CeCl3·7H2O (P-1): theory against experiment

Volume. Measurements give 10.74 Å³/atom (120 K, diffraction). Calculations give 10.45 Å³/atom with r2SCAN+rVV10.

Density. Experiment gives 2.244 g/cm³ (X-ray density) and 2.25 g/cm³. Calculations give 2.37 g/cm³ with r2SCAN+rVV10.

Formation energy. Experiment gives -3169 kJ/mol for CeCl3(H2O)7, or -1.314 eV/atom (formation enthalpy, 298 K) and -3174 kJ/mol for CeCl3(H2O)7, or -1.316 eV/atom (formation enthalpy). Calculations give -1.362 eV/atom with r2SCAN+rVV10.